Calculations on B2Al3N5 (Imm2) with DFT (r2SCAN) yield a volume per atom of 9 A^3/atom.
Calculations on a neutral F interstitial in In8Se7S (P3m1) (48-atom cell, from the pure elements) with rVV10 yield a formation energy of -2.7 eV.
With r²SCAN+SOC, we obtain for Ta$_{2}$WAl (P4/mmm) a volume per atom of 17 A^3/atom.
With DFT (PBEsol), we obtain for an As atom occupying a Si lattice site (site 1 of 3) in NbTi$_{5}$Si$_{6}$ (Immm) (1 in 12) a substitutional energy of 0.2 eV.
With r²SCAN+SOC, we obtain for the (001) surface of TaRh$_{2}$ (Cmcm) (5.8 Å film) a density of states N(E) averaged over approximately E$_{F}$ ± 0.2 eV of 0.817 states/eV per atom.
Calculations on the (111) surface of ceria (cerium dioxide) (6.2 Å film) with r²SCAN+SOC yield a calculated minimum direct energy gap of 2.063 eV. As measured, bulk CeO2 (fluorite, Fm-3m) has a smallest direct gap of 3.37 eV (powder, diffuse reflectance).
Calculations on the (100) surface of Au6AgIn2 (P42/mnm) (13.3 Å film) with hybrid DFT (HSE06) yield a calculated band gap E$_{g}$ of 0.0 eV.
Calculations on the (100) surface of BaPt$_{4}$Si$_{4}$ (I4/m) (12.7 Å film) with r²SCAN+SOC yield a density of states N(E) averaged over approximately E$_{F}$ ± 0.2 eV of 0.340 states/eV per atom.
With hybrid DFT (HSE06), we obtain for the (101) surface of BaInAlTe$_{4}$ (P4/nbm) (8.1 Å film) an E$_{surf}$ of 0.4 J m-2.
With DFT (r2SCAN), we obtain for a neutral Co-site vacancy in pentlandite FeCo$_{8}$S$_{8}$ (34-atom cell, from the pure elements) a formation energy of 0.6 eV.
Calculations on In$_{5}$As$_{3}$S$_{3}$ (Pm) with DFT (r2SCAN) yield a lattice parameter along the a axis of 4.188 Å, a length of lattice vector b of 12.53 Å and a lattice parameter c of 5.998 Å.
Calculations on a (11-20)-oriented trigonal LaYZn₂In₂ surface (P-3m1) (7.0 Å film) with AM05 yield a density of states N(E) averaged over approximately E$_{F}$ ± 0.2 eV of 0.994 states/eV per atom.